DFT (PBEsol) run on cubic Laves phase yttrium dialuminide, (001) plane strained biaxially by +1% finished: mean density of states in a window of roughly ±0.2 eV centred on EF = 0.599 states/eV per atom, E(ε) − E(0) = 2.433 meV/atom, mean in-plane normal stress in the tension-positive convention = 1.919 GPa
RPBE run on CaAu₂Si₂ [No. 139] finished: mean density of states in a window of roughly ±0.2 eV centred on EF = 0.287 states/eV per atom
r2SCAN meta-GGA run on Al [Fm-3m] finished: mean density of states in a window of roughly ±0.2 eV centred on EF = 0.360 states/eV per atom
r2SCAN+rVV10 run on SnHf₂CGe₂ [No. 156] finished: mean density of states in a window of roughly ±0.2 eV centred on EF = 0.463 states/eV per atom
DFT (PBE) run on rock-salt chromium mononitride [No. 225] (remark: not the ground state) finished: mean density of states in a window of roughly ±0.2 eV centred on EF = 1.105 states/eV per atom, average electron speed at the Fermi level = 2.156 10⁵ m/s, spin polarization ratio near the Fermi energy = 73.29 %, highest spin magnetic moment among all atomic sites = 2.515 μB; vs lab value: ordered moment 2.4 μB (for Cr, in the orthorhombic phase below the Néel point, by neutron diffraction)
DFT (PBEsol) run on TiW4 [Fmmm], -0.8% biaxial strain in the (001) plane finished: mean density of states in a window of roughly ±0.2 eV centred on EF = 0.675 states/eV per atom, E(ε) − E(0) = 3.345 meV/atom, mean in-plane normal stress in the tension-positive convention = -4.151 GPa
DFT-LDA run on RuNi [No. 123], with the lattice vectors of RuIr finished: mean density of states in a window of roughly ±0.2 eV centred on EF = 1.643 states/eV per atom, average electron speed at the Fermi level = 3.224 10⁵ m/s, highest spin magnetic moment among all atomic sites = 0.000 μB
r2SCAN meta-GGA run on Nb₂BAs [No. 194], with the lattice vectors of Nb₂CAs finished: mean density of states in a window of roughly ±0.2 eV centred on EF = 0.283 states/eV per atom
DFT (PBEsol) run on BVO₄ [No. 65], 15 GPa finished: mean density of states in a window of roughly ±0.2 eV centred on EF = 0.136 states/eV per atom
DFT (PBE) run on Ru2Cu3 [R-3m] finished: mean density of states in a window of roughly ±0.2 eV centred on EF = 0.769 states/eV per atom
DFT (PBE) run on HfZrTiN₃ [No. 156] finished: mean density of states in a window of roughly ±0.2 eV centred on EF = 0.336 states/eV per atom
DFT (PBEsol) run on CoCuSi2 [Pmc21] finished: mean density of states in a window of roughly ±0.2 eV centred on EF = 0.303 states/eV per atom